Computed values

* monoclinic AsO7VZn2 in C2/m, C2/m ordering, 0% unlike pairs: DFT (PBEsol) ρ_calc 4.651 g/cm3, mean distance to the closest neighbouring atom 1.767 Å, length of lattice vector a 10.44 Å, unit-cell edge length b 8.550 Å, c lattice constant 6.452 Å, lattice angle β of the conventional cell 113.9 °
* tetragonal sodium lanthanum titanate in P4/mmm: DFT (PBEsol) atomic volume 11.6 Å³/atom
* trigonal ordered Ga0.5Al0.5N in P3m1, under uniaxial strain of +2% in the [1-100] direction: HSE06@PBE calculated E_g^dir 3.742 eV
* orthorhombic AsGaSn2Y2 in Amm2, under uniaxial strain of -2.4% in the [100] direction: DFT (PBE) length of lattice vector a 6.019 Å, unit-cell edge length b 4.442 Å, c lattice constant 10.74 Å, ρ_calc 6.474 g/cm3, mean distance to the closest neighbouring atom 2.962 Å, smallest first-neighbour distance of yttrium 2.928 Å
* orthorhombic MoNb3S8 in Pmm2, under uniaxial strain of -1% in the [001] direction: rev-vdW-DF2 E_strain 1.163 meV atom⁻¹, tension-positive uniaxial stress -1.662 GPa
* cubic Ni4TaTi in F-43m: WC magnetization M 0.00 Bohr magnetons per atom
* ZrTi3NbN5 in I4mm, +3% biaxial strain in the (001) plane: DFT (PBE) ε_zz (z normal to the (001) plane) -1.262 %
* HfSi2N4 in Imma: r²SCAN+rVV10 (remark: doubtful) directionally averaged hole effective mass (harmonic mean) 0.689 mₑ
* monoclinic ordered Sn0.5Si0.5O2 in P2: revTPSS calculated E_g^dir 3.024 eV
* cubic iron in Fm-3m: DFT (PBEsol) (remark: doubtful) second-order elastic constant C44 272.6 GPa, ν (Hill average) 0.248, isotropic aggregate V_P 7.877 km/s, transverse sound velocity v_t of the polycrystalline aggregate 4.562 km/s, Debye temperature (elastic) 699.8 K; vs experimental value: Fe (Im-3m): longitudinal speed of sound = 5900 m/s (298 K), transverse speed of sound = 3220 m/s, Debye temperature = 457 K (calorimetric, from low-temperature heat capacity); Fe (α, bcc, Im-3m): Poisson's ratio = 0.28
* rock-salt AgCl in Fm-3m: SCAN atomic volume 21.1 Å³/atom; vs experimental value: volume = 21.33 Å³/atom (diffraction)
* AgCu2Al in Cmmm: MS2 calculated band-gap energy 0.00 eV
* Cs2PtI6 in Fm-3m, +2.4% biaxial strain in the (001) plane, other dimensions held: SevenNet-l3i5+D3(BJ) (machine-learned potential) E_strain 3.751 meV atom⁻¹, mean in-plane normal stress in the tension-positive convention 0.576 GPa
* NaCl-type thallium bromide, under uniaxial strain of +1.2% in the [001] direction: PET-OMAD-S (machine-learned potential) E_strain 0.717 meV atom⁻¹, tension-positive uniaxial stress 0.520 GPa
* cubic barium zirconate: DFT (PBEsol) (remark: doubtful) directionally averaged hole effective mass (harmonic mean) 1.240 mₑ
* tetragonal Ba2S3 in I41md, under uniaxial strain of +3% in the [001] direction: DFT (PBEsol) static k value 15.1
* monoclinic NbO5Ta in Pm, +1.6% (001) biaxial strain: PET-OMAD-S (machine-learned potential) E_strain 9.493 meV atom⁻¹, mean in-plane normal stress in the tension-positive convention 6.833 GPa
* tetragonal Ba2InNbO6 in P4/mmm, 3 GPa: DFT (r2SCAN) volume change -1.911 %
* tetragonal ordered Mg0.2Hg0.8S in I-4m2: DFT (PBEsol) (remark: without LO-TO splitting) ω_max(Γ) 344 cm^-1
* rhombohedral BiFe2O6Ti in R3: revPBE (remark: doubtful: it includes the strain energy of another functional's geometry) ΔH_f -1.59 eV per atom
* hexagonal dicalcium germanide in P63/mmc: SevenNet-0 (machine-learned potential) atomic volume 27.2 Å³/atom; vs experimental value: Ca2Ge (P63mc): volume = 31.39 Å³/atom (diffraction)
* Ca4P2O in I4/mmm, +1.5% biaxial strain in the (110) plane: DFT-LDA length of lattice vector a 4.423 Å, c lattice constant 14.95 Å, ρ_calc 2.706 g/cm3, mean distance to the closest neighbouring atom 2.502 Å, smallest first-neighbour distance of oxygen 2.212 Å, maximum first-shell bond length around oxygen 2.212 Å; vs experimental value: unstrained Ca4P2O (I4/mmm): a = 4.497 Å
* orthorhombic titanium monosilicide in Cmmm: DFT-LDA atomic volume 13.8 Å³/atom
* tetragonal FPb2Sb in P4/mmm: DFT (PBEsol) ΔH_f -0.74 eV per atom